First-principles data

Crystal  Space group  System  measured  Functional  Remark  Result
defect chalcopyrite HgGa2Se4  I-4  -  -  DFT-PBEsol  -  hole effective mass mh* harmonically averaged over directions 0.213 mₑ
Li₂SiSeO₆  R3, rhombohedral  constrained to the Li₂SiTeO₆ lattice  -  DFT (LDA)  -  hole effective mass mh* harmonically averaged over directions 2.648 mₑ
Mg3Cd3S4Se2  P3m1  -3% biaxial strain in the (0001) plane  -  DFT-r2SCAN  -  hole effective mass mh* harmonically averaged over directions 0.505 mₑ; E_strained − E_unstrained 14.03 meV per atom; mean in-plane stress σ∥ (positive = tensile) -2.943 GPa
alpha-SnS  Pnma  -1.6% biaxial strain in the (001) plane  unstrained SnS (orthorhombic, Pnma): hole mass 0.95 m_e (density-of-states)  DFT-PBEsol  doubtful: it relaxed to a cell whose proportions differ from the given one's by over 8%  hole effective mass mh* harmonically averaged over directions 0.252 mₑ; E_strained − E_unstrained 2.145 meV per atom; mean in-plane stress σ∥ (positive = tensile) -0.895 GPa
PbHfN₂  P4/nmm, tetragonal  constrained to the BaHfN₂ lattice  -  HLE17  -  hole effective mass mh* harmonically averaged over directions 0.456 mₑ
AgBiS₂  R3̄m, rhombohedral  -  -  DFT-PBEsol  -  hole effective mass mh* harmonically averaged over directions 0.257 mₑ
orthorhombic FeSi₂  -  -  hole mass 0.9 m_e (multi-band fit to Udono's measured conductivity)  GLLB-SC  -  hole effective mass mh* harmonically averaged over directions 0.247 mₑ
orthorhombic ZnGeN2  Pna21  -  -  DFT-r2SCAN  -  hole effective mass mh* harmonically averaged over directions 0.559 mₑ
Ba₃WO₆  Fm3̄m, cubic  under 10 GPa  -  DFT-r2SCAN  -  hole effective mass mh* harmonically averaged over directions 0.729 mₑ
4H-SiC  -  strained +3% in shear between [11̄00] and [112̄0]  unstrained SiC (4H, P63mc): hole mass 1 m_e (300 K)  TASK  -  hole effective mass mh* harmonically averaged over directions 0.660 mₑ
delafossite LaCuO2  R-3m  +0.8% biaxial strain in the (10-10) plane  -  DFT-PBEsol  doubtful  hole effective mass mh* harmonically averaged over directions 2.059 mₑ
Sc₅GaN₆  C2/m, monoclinic  under biaxial strain of +3% in the (001) plane, other dimensions fixed  -  MS1  -  hole effective mass mh* harmonically averaged over directions 0.427 mₑ